Calculated properties

| Crystal | Symmetry | System | experiment | Theory | Remark | Result |
|---|---|---|---|---|---|---|
| tetragonal Nb7Sn | I4/mmm, No. 139 | -1.2% biaxial strain parallel to (110) | - | r2SCAN meta-GGA | - | cell volume per atom 18.3 Å^3/atom |
| TaMoS2Se2 | - | two-dimensional crystal, uniaxially strained by +4% along a shortest lattice vector, transverse dimensions unchanged | - | HSE06 hybrid DFT | doubtful | work function 6.08 eV |
| monoclinic C2N4O4S3 | C2/c, No. 15 | -3% biaxial strain parallel to (001) | - | r²SCAN+D3(BJ) | - | conduction-band effective mass 2.60 m_0 |
| tetragonal CoIr5Si3 | I-4m2, No. 119 | - | - | HSE06 hybrid DFT | doubtful | spin polarisation in the vicinity of the Fermi level 3.09 %; highest spin magnetic moment among all atomic sites 1.695 μ_B |
| tetragonal GeS2 | P42/nmc, No. 137 | at 4 GPa | GeS2 (P42/nmc) at ambient pressure: a = 3.469, c = 10.975 Å (powder, Rietveld refinement); GeS2 (phase not stated) at ambient pressure: density = 2.9 g/cm³ | HSE06+D3 | - | a-axis length 3.421 Å; cell parameter along the c axis 10.34 Å; crystal density 3.753 g/cm3; mean nearest-neighbor separation 2.209 Å; minimum first-shell distance around S 2.209 Å; longest S bond length in the first coordination shell 2.209 Å |
| monoclinic Pb2MgZn3S6 | Pm, No. 6 | at the lattice parameters of Cd2MgZn3S6 | - | HSE06 hybrid DFT | - | calculated E_g 1.93 eV |
| tetragonal AgCuAlInTe4 | I-4, No. 82 | - | - | MACE-MPA-0 (machine-learned potential) | - | bulk modulus 42 GPa |
| tetragonal Y2Co4Si3P | P4mm, No. 99 | uniaxially strained by -1% along [110] | - | r2SCAN meta-GGA | - | density of states N(E) averaged over approximately E_F ± 0.2 eV 0.460 states/eV per atom; spin polarisation in the vicinity of the Fermi level 23.08 %; highest spin magnetic moment among all atomic sites 0.634 μ_B; strain energy per atom 1.120 meV per atom; applied uniaxial stress (σ > 0 for tension) -2.425 GPa |
| orthorhombic BaYAgSe3 | Cmcm, No. 63 | - | a = 4.239, b = 14.03, c = 10.636 Å (diffraction, on the paper's own axes) | r2SCAN meta-GGA | - | a-axis length 4.274 Å; lattice constant b 14.22 Å; cell parameter along the c axis 10.75 Å; crystal density 5.808 g/cm3; mean nearest-neighbor separation 2.772 Å; minimum first-shell distance around Ag 2.612 Å |
| monoclinic Cs2LaYO4 | P2/m, No. 10 | - | - | DFT-LDA | - | directionally averaged hole effective mass (harmonic mean) 1.062 m_0; median optical transition energy 8.300 eV |
| trigonal TaMoSi2C4 | P3m1, No. 156 | at 2 GPa | - | HSE06 hybrid DFT | - | density of states N(E) averaged over approximately E_F ± 0.2 eV 0.284 states/eV per atom |
| rhombohedral Mg2HfGeO6 | R3, No. 146 | R3 ordering, 100% unlike pairs | - | HSE06 hybrid DFT | - | calculated E_g 6.41 eV |